Computed values

The (11-20) face of vanadium tungsten nitride VWN2 (space group P-6m2, No. 187) (8.5 Å thick film) was studied in PET-MAD-S 1.6 (machine-learned potential), where its surface energy γ equals 2.85 J m-2.
ordered Sc0.25Ga0.75N (space group Pm-3m, No. 221) was studied in GGA-PBEsol, where its cell volume per atom equals 10.1 Å^3/atom.
Within MACE-MPA-0 (machine-learned potential), CsRbK2Nb4O12 (space group I4/mmm) is found to have a formation enthalpy of -2.50 eV per atom.
Within r²SCAN, the (100) face of cobalt nickel silicide CoNiSi4 (space group C2/m, No. 12) (6.2 Å thick film) (remark: doubtful) is found to have a near-Fermi-level density of states (DOS, window half-width ≈ 0.2 eV) of 0.223 states/eV per atom.
Within GGA-PBEsol, a neutral titanium vacancy defect (Vac_Ti) in strontium titanium manganese oxide Sr2TiMnO6 (space group Fm-3m, No. 225) (relative to the pure elements, supercell of 40 atoms) (remark: not the ground state) is found to have a defect formation enthalpy ΔH_f of 12.25 eV.
The (11-20) face of PbCdSeTe (space group R3m, No. 160) (8.5 Å thick film) was studied in HSE, where its E_vac − E_VBM equals 5.28 eV.
A neutral Ag vacancy in AuAgZn2 (space group Fm-3m) (32-atom cell, from the pure elements) was studied in BLYP (remark: doubtful: it includes the strain energy of another functional's geometry), where its defect formation enthalpy ΔH_f equals -0.58 eV.
Within GGA-PBE, the cesium oxide Cs2O (space group R-3m, No. 166) is found to have a lattice parameter a of 4.264 Å and a c-axis lattice parameter of 22.42 Å. In experiments on it, a = 4.256, c = 18.99 Å (X-ray powder diffraction).
fcc Co was studied in GGA-PBEsol, where its magnetization M equals 1.62 μB/atom. In the lab, it shows a saturation moment per atom of 1.8 μB (fcc).
Within GGA-PBEsol, zinc-blende Si0.5Ge0.5 (space group F-43m, No. 216) is found to have a cell volume per atom of 21.9 Å^3/atom.
Within GFN1-xTB (tight binding), ordered In0.5Ga0.5N (space group P-4m2, No. 115) is found to have a cell volume per atom of 14.8 Å^3/atom.
Se (space group P3_121, No. 152) was studied in DFT-LDA, where its cell volume per atom equals 22.8 Å^3/atom. When it is measured, the volume is 27.10 Å³/atom (diffraction).